CrPdFeNi3 (R3m) by PBEsol (remark: not the ground state) -> Poisson's ratio (Voigt–Reuss–Hill average) 0.302, longitudinal wave velocity of the polycrystalline aggregate 5.642 km s⁻¹, transverse wave speed c_T in a polycrystalline solid 3.006 km s⁻¹, elastic Debye temperature θ_D 438.2 K
cubic antiperovskite Sr3SiO by PBEsol -> Poisson's ratio (Voigt–Reuss–Hill average) 0.188, longitudinal wave velocity of the polycrystalline aggregate 5.115 km s⁻¹, transverse wave speed c_T in a polycrystalline solid 3.170 km s⁻¹, elastic Debye temperature θ_D 356.9 K
cubic perovskite BaNbO3 (Pm-3m) by PBEsol -> Poisson's ratio (Voigt–Reuss–Hill average) 0.281, longitudinal wave velocity of the polycrystalline aggregate 6.781 km s⁻¹, transverse wave speed c_T in a polycrystalline solid 3.741 km s⁻¹, elastic Debye temperature θ_D 521.3 K
AlVO4 (F-43m) by PBEsol -> Poisson's ratio (Voigt–Reuss–Hill average) 0.393, longitudinal wave velocity of the polycrystalline aggregate 8.287 km s⁻¹, transverse wave speed c_T in a polycrystalline solid 3.481 km s⁻¹, elastic Debye temperature θ_D 423.5 K
HfRuIrAl (F-43m, cubic) by r2SCAN -> Poisson's ratio (Voigt–Reuss–Hill average) 0.263, longitudinal wave velocity of the polycrystalline aggregate 5.486 km s⁻¹, transverse wave speed c_T in a polycrystalline solid 3.111 km s⁻¹, elastic Debye temperature θ_D 415.8 K
PtBiS (P213, cubic) by PBEsol -> Poisson's ratio (Voigt–Reuss–Hill average) 0.352, longitudinal wave velocity of the polycrystalline aggregate 3.732 km s⁻¹, transverse wave speed c_T in a polycrystalline solid 1.784 km s⁻¹, elastic Debye temperature θ_D 217.4 K
SrZrCu2Zn2 (P-3m1, trigonal) by PBEsol -> Poisson's ratio (Voigt–Reuss–Hill average) 0.324, longitudinal wave velocity of the polycrystalline aggregate 4.051 km s⁻¹, transverse wave speed c_T in a polycrystalline solid 2.066 km s⁻¹, elastic Debye temperature θ_D 257.0 K
Sr2CuZn (Amm2, orthorhombic) by PBEsol -> Poisson's ratio (Voigt–Reuss–Hill average) 0.291, longitudinal wave velocity of the polycrystalline aggregate 3.214 km s⁻¹, transverse wave speed c_T in a polycrystalline solid 1.744 km s⁻¹, elastic Debye temperature θ_D 189.6 K
Ca2AuP (Fm-3m, cubic) by PBEsol -> Poisson's ratio (Voigt–Reuss–Hill average) 0.256, longitudinal wave velocity of the polycrystalline aggregate 4.294 km s⁻¹, transverse wave speed c_T in a polycrystalline solid 2.459 km s⁻¹, elastic Debye temperature θ_D 291.1 K
La2YMg (Pmmm, orthorhombic) by PBEsol -> Poisson's ratio (Voigt–Reuss–Hill average) 0.270, longitudinal wave velocity of the polycrystalline aggregate 3.321 km s⁻¹, transverse wave speed c_T in a polycrystalline solid 1.865 km s⁻¹, elastic Debye temperature θ_D 196.2 K
Nb3Pd (Pm-3n, cubic) by HSE06 -> Poisson's ratio (Voigt–Reuss–Hill average) 0.317, longitudinal wave velocity of the polycrystalline aggregate 5.824 km s⁻¹, transverse wave speed c_T in a polycrystalline solid 3.017 km s⁻¹, elastic Debye temperature θ_D 389.9 K
A15 molybdenum by r2SCAN -> Poisson's ratio (Voigt–Reuss–Hill average) 0.332, longitudinal wave velocity of the polycrystalline aggregate 6.350 km s⁻¹, transverse wave speed c_T in a polycrystalline solid 3.186 km s⁻¹, elastic Debye temperature θ_D 422.6 K [experiment: Mo (Im-3m): longitudinal speed of sound = 6250 m/s (298 K), transverse speed of sound = 3350 m/s (298 K), Debye temperature = 380 K (approximate value); Mo (bcc, Im-3m): Poisson's ratio = 0.293 (298 K)]
Pd3Cu (Pmmm, orthorhombic) by PBEsol -> Poisson's ratio (Voigt–Reuss–Hill average) 0.376, longitudinal wave velocity of the polycrystalline aggregate 4.805 km s⁻¹, transverse wave speed c_T in a polycrystalline solid 2.145 km s⁻¹, elastic Debye temperature θ_D 300.0 K
Sr6TiO8 (Fm-3m, cubic) by PBEsol -> Poisson's ratio (Voigt–Reuss–Hill average) 0.241, longitudinal wave velocity of the polycrystalline aggregate 6.179 km s⁻¹, transverse wave speed c_T in a polycrystalline solid 3.607 km s⁻¹, elastic Debye temperature θ_D 467.4 K
Nb6RuAu (Pm-3, cubic) by HSE06 -> Poisson's ratio (Voigt–Reuss–Hill average) 0.312, longitudinal wave velocity of the polycrystalline aggregate 5.770 km s⁻¹, transverse wave speed c_T in a polycrystalline solid 3.017 km s⁻¹, elastic Debye temperature θ_D 389.9 K
barium aluminum tantalate (Fm-3m, cubic) by PET-OMAD-S (machine-learned potential) -> Poisson's ratio (Voigt–Reuss–Hill average) 0.258, longitudinal wave velocity of the polycrystalline aggregate 6.243 km s⁻¹, transverse wave speed c_T in a polycrystalline solid 3.566 km s⁻¹, elastic Debye temperature θ_D 507.6 K
half-Heusler TiCoAs (F-43m) by LDA -> Poisson's ratio (Voigt–Reuss–Hill average) 0.277, longitudinal wave velocity of the polycrystalline aggregate 6.741 km s⁻¹, transverse wave speed c_T in a polycrystalline solid 3.746 km s⁻¹, elastic Debye temperature θ_D 517.7 K
MgSiF6 (Fm-3m) by PBEsol -> Poisson's ratio (Voigt–Reuss–Hill average) 0.269, longitudinal wave velocity of the polycrystalline aggregate 7.403 km s⁻¹, transverse wave speed c_T in a polycrystalline solid 4.162 km s⁻¹, elastic Debye temperature θ_D 595.5 K
La2PtGe (Amm2) by PBEsol -> Poisson's ratio (Voigt–Reuss–Hill average) 0.351, longitudinal wave velocity of the polycrystalline aggregate 3.515 km s⁻¹, transverse wave speed c_T in a polycrystalline solid 1.685 km s⁻¹, elastic Debye temperature θ_D 192.1 K
TiPtSi (F-43m) by r2SCAN -> Poisson's ratio (Voigt–Reuss–Hill average) 0.312, longitudinal wave velocity of the polycrystalline aggregate 5.648 km s⁻¹, transverse wave speed c_T in a polycrystalline solid 2.954 km s⁻¹, elastic Debye temperature θ_D 383.6 K
SnCoGe (F-43m, cubic) by SOGGA -> Poisson's ratio (Voigt–Reuss–Hill average) 0.365, longitudinal wave velocity of the polycrystalline aggregate 4.610 km s⁻¹, transverse wave speed c_T in a polycrystalline solid 2.124 km s⁻¹, elastic Debye temperature θ_D 279.0 K
TiIrPtFe (Pmmm, orthorhombic) by PBEsol -> Poisson's ratio (Voigt–Reuss–Hill average) 0.247, longitudinal wave velocity of the polycrystalline aggregate 5.145 km s⁻¹, transverse wave speed c_T in a polycrystalline solid 2.984 km s⁻¹, elastic Debye temperature θ_D 412.8 K
Ba2LuFeO6 (Fm-3m) by LC-ωPBE (remark: not the ground state) -> Poisson's ratio (Voigt–Reuss–Hill average) 0.247, longitudinal wave velocity of the polycrystalline aggregate 6.248 km s⁻¹, transverse wave speed c_T in a polycrystalline solid 3.619 km s⁻¹, elastic Debye temperature θ_D 506.4 K
Nb3AlC (Pm-3m) by PBEsol -> Poisson's ratio (Voigt–Reuss–Hill average) 0.433, longitudinal wave velocity of the polycrystalline aggregate 5.915 km s⁻¹, transverse wave speed c_T in a polycrystalline solid 2.033 km s⁻¹, elastic Debye temperature θ_D 276.1 K
B2 RuAl (Pm-3m) by PBEsol -> Poisson's ratio (Voigt–Reuss–Hill average) 0.276, longitudinal wave velocity of the polycrystalline aggregate 6.826 km s⁻¹, transverse wave speed c_T in a polycrystalline solid 3.796 km s⁻¹, elastic Debye temperature θ_D 532.8 K [experiment: Poisson's ratio = 0.28 (polycrystal, experimental column of Table 8)]
MgHfIrTl (F-43m, cubic) by LDA -> Poisson's ratio (Voigt–Reuss–Hill average) 0.409
LiCaIrH6 (F-43m, cubic) by HSE06 -> Poisson's ratio (Voigt–Reuss–Hill average) 0.275, longitudinal wave velocity of the polycrystalline aggregate 4.195 km s⁻¹, transverse wave speed c_T in a polycrystalline solid 2.337 km s⁻¹, elastic Debye temperature θ_D 365.2 K
ordered CsSr0.5Ca0.5Br3 (Fm-3m, cubic) by PBEsol -> Poisson's ratio (Voigt–Reuss–Hill average) 0.304, longitudinal wave velocity of the polycrystalline aggregate 2.955 km s⁻¹, transverse wave speed c_T in a polycrystalline solid 1.568 km s⁻¹, elastic Debye temperature θ_D 154.6 K
gallium niobate (F-43m, cubic) by optB88-vdW -> Poisson's ratio (Voigt–Reuss–Hill average) 0.424, longitudinal wave velocity of the polycrystalline aggregate 6.537 km s⁻¹, transverse wave speed c_T in a polycrystalline solid 2.378 km s⁻¹, elastic Debye temperature θ_D 272.1 K
Sc3Sb (Pm-3n, cubic) by PBEsol -> Poisson's ratio (Voigt–Reuss–Hill average) 0.267, longitudinal wave velocity of the polycrystalline aggregate 5.007 km s⁻¹, transverse wave speed c_T in a polycrystalline solid 2.823 km s⁻¹, elastic Debye temperature θ_D 334.2 K
V7Ge (Pm-3, cubic) by r2SCAN -> Poisson's ratio (Voigt–Reuss–Hill average) 0.294, longitudinal wave velocity of the polycrystalline aggregate 6.882 km s⁻¹, transverse wave speed c_T in a polycrystalline solid 3.716 km s⁻¹, elastic Debye temperature θ_D 521.0 K
Cu3Au-type HfIr3 by PET-OMAD-S (machine-learned potential) -> Poisson's ratio (Voigt–Reuss–Hill average) 0.266, longitudinal wave velocity of the polycrystalline aggregate 4.780 km s⁻¹, transverse wave speed c_T in a polycrystalline solid 2.699 km s⁻¹, elastic Debye temperature θ_D 361.9 K